First-principles data

| formula | space group | experiment | functional | calculated band gap [eV] |
|---|---|---|---|---|
| 4H-SnS2 | P63mc | band gap = 2.22 eV (4-layer polytype, optical absorption) | HSE | 1.92 |